In the lab, MnSO4 (Cmcm) shows a volume of 12.09 Å³/atom (diffraction). At the r2SCAN+U level, alpha-manganese(II) sulfate shows an average volume per atom of 12.1 Å3/atom.
At the DFT (r2SCAN) level, monoclinic scandium tantalum carbide (Sc6Ta2C7) [C2/m] shows an average volume per atom of 12.9 Å3/atom.
According to hybrid DFT (HSE06), rhombohedral lanthanum(III) selenide [R-3c] has an average volume per atom of 33.5 Å3/atom.
According to DFT (r2SCAN), Y2Ge3S3Br3 [P-31m] has an average volume per atom of 29.3 Å3/atom.
At the DFT (r2SCAN) level, tetragonal KIr4GaAl2Ge [P4/nmm] shows an average volume per atom of 17.4 Å3/atom.
Experimentally, WB2 (P6/mmm) has a volume of 8.03 Å³/atom (diffraction). At the DFT (r2SCAN) level, rhombohedral tungsten diboride [R-3m] shows an average volume per atom of 9.3 Å3/atom.
According to DFT (r2SCAN), CaCu3Pt2Ru2O12 [Pmmn] has an average volume per atom of 10.4 Å3/atom.
According to DFT (r2SCAN), tetragonal manganese aluminum silicide (MnAl2Si) [P4/nmm] has an average volume per atom of 13.2 Å3/atom.
At the DFT (r2SCAN) level, tetragonal barium copper oxide (Ba2Cu3O6) [P4212] shows an average volume per atom of 15.4 Å3/atom.
According to hybrid DFT (HSE06), hexagonal beryllium selenide [P63/mmc] has an average volume per atom of 14.6 Å3/atom.
According to r2SCAN+D4, rhombohedral Bi4Ge2Te5 [R-3m] has an average volume per atom of 32.1 Å3/atom.
According to DFT (r2SCAN), triclinic HP2O3 [P1] has an average volume per atom of 17.5 Å3/atom.
At the r2SCAN+rVV10 level, monoclinic LiGeO2F [P21/m] shows an average volume per atom of 8.8 Å3/atom.
At the DFT (r2SCAN) level, cubic CoNiGa2 intermetallic [Fm-3m] (spin-paired calculation) shows an average volume per atom of 11.7 Å3/atom.
According to DFT (r2SCAN), orthorhombic niobium nickel silicide (Nb3Ni2Si) [Cmcm] has an average volume per atom of 14.8 Å3/atom.
At the DFT (r2SCAN) level, monoclinic bismuth hafnium zirconium oxide (BiHf8Zr7O32) [Cm] shows an average volume per atom of 11.4 Å3/atom.